Calculated properties

crystal & space group & system & measured & method & remark & result \\
\hline
In2AlP3 & P3m1 & Cd substituting for In (site 3 of 4), 1 in 16 & - & r2SCAN0 & - & calculated E$_{LUMO}$ − E$_{HOMO}$ 0.000 eV \\
In$_2$CoTe$_4$ & C2, no. 5 & - & - & r²SCAN & - & volume 33.7 Å³/atom \\
FeCaOSe & Pnma, no. 62 & - & a = 5.918, b = 3.88, c = 13.193 Å (orthorhombic layered, corner-shared FeSe2O2 tetrahedra, single crystal, 300 K, Pnma setting, single-crystal XRD, on the paper's own axes) & r²SCAN & - & unit-cell parameter a 5.897 Å; b lattice parameter 3.910 Å; lattice parameter c 13.04 Å \\
(110) fluorite-type Sn$_2$Pt surface & - & 6.8 Å thick film & - & HSE12s+SOC & - & calculated energy gap 0.00 eV \\
AlIn$_3$Sc$_2$N$_6$ & Cm, no. 8 & Al$_{In}$ (q = 0) (site 2 of 3), 24-atom simulation cell & - & r²SCAN & - & mean outward NN displacement Δr around the defect -0.102 Å; displacement d$_{max}$ of the most displaced host atom 0.490 Å \\
Bi$_2$MnMgS$_4$Cl$_2$ & C2/m, no. 12 & - & - & HSE & not the ground state & volume 23.2 Å³/atom \\
(001) rutile-type palladium(II) fluoride surface & P4$_2$/mnm, no. 136 & 5.2 Å thick film & - & r²SCAN & - & vacuum work function 5.46 eV \\
AuSb$_3$Se$_3$ & P2$_1$/m, no. 11 & - & - & r²SCAN & - & unit-cell parameter a 8.136 Å; b lattice parameter 3.990 Å; lattice parameter c 11.48 Å \\